First-principles data

In3Ga3Al2N8 in Cm, monoclinic, (100) biaxial strain, ε = -3%
functional: GFN1-xTB (tight binding)
volume: 13.8 Å³/atom

NaLaFeTaO6 in F-43m, cubic
functional: PET-OMat-S (machine-learned potential)
volume: 12.0 Å³/atom

SrLuNi4O7 in Cmc2_1, orthorhombic
functional: PBE+U
volume: 13.1 Å³/atom

rock-salt AlAs, (001) biaxial strain, ε = +1.5%
functional: PET-OMAD-S (machine-learned potential)
volume: 18.5 Å³/atom
experiment: unstrained AlAs (F-43m): volume 22.67 Å³/atom (diffraction)

Re2MoO9 in Cmmm, orthorhombic
functional: PW91
volume: 15.1 Å³/atom

CaSnO3 in R-3, rhombohedral
functional: MACE-MPA-0 (machine-learned potential)
volume: 13.9 Å³/atom
experiment: volume 13.29 Å³/atom (diffraction)

Na2NiO6 in R-3, rhombohedral
functional: DFT-PBE
volume: 11.0 Å³/atom

cubic K2SnBr6
functional: MACE-MPA-0+D3(BJ) (machine-learned potential)
volume: 32.5 Å³/atom

Sr2Zr2Bi3Cl3 in Amm2
functional: PET-OMat-S (machine-learned potential)
volume: 32.9 Å³/atom

Ga2AsSb in R3m, rhombohedral
functional: DFT-PBEsol
volume: 25.6 Å³/atom

HfTe2 in Pa-3, cubic
functional: DFT-PBEsol
volume: 28.7 Å³/atom

cubic PbHfO3 in Pm-3m, cubic
functional: DFT-PBE
volume: 14.4 Å³/atom
experiment: PbHfO3 (Pbam): volume 14.10 Å³/atom (100 K, diffraction)

B2 FeCo in Pm-3m, cubic
functional: DFT-PBE
volume: 11.5 Å³/atom
experiment: volume 11.66 Å³/atom (diffraction)

CoNi3Si4 in Pm, monoclinic
functional: MACE-MPA-0 (machine-learned potential)
volume: 11.9 Å³/atom

TaVMoO8 in Cm, -0.75% biaxial strain in the (010) plane
functional: DFT-PBEsol
volume: 13.1 Å³/atom

nitratine (NaNO3) in R-3c, -1.2% biaxial strain in the (0001) plane
functional: PBE+D3
volume: 12.5 Å³/atom
experiment: unstrained NaNO3 (R-3c): volume 12.69 Å³/atom (diffraction)

beta-Sn3N4 in P6_3/m, hexagonal
functional: PET-OMAD-S (machine-learned potential)
volume: 16.6 Å³/atom

NaCrO2 in C2/m, monoclinic
functional: SevenNet-l3i5 (machine-learned potential)
volume: 10.7 Å³/atom

K2AgVTe4 in Fddd, orthorhombic
functional: PET-OMat-S+D3(BJ) (machine-learned potential)
volume: 32.4 Å³/atom

BaCaTi2O6 in P4mm, tetragonal
functional: PW91
volume: 12.6 Å³/atom

Zr5C2N3 in R-3m, at 8 GPa
functional: DFT (LDA)
volume: 11.7 Å³/atom

LuTlPI in R3m, rhombohedral
functional: PBE+D3(BJ)
volume: 30.0 Å³/atom

LaPd2P2 in I4/mmm, tetragonal
functional: DFT-PBE
volume: 17.8 Å³/atom

Li2MgNiF7 in Imma
functional: PBE+U
volume: 11.5 Å³/atom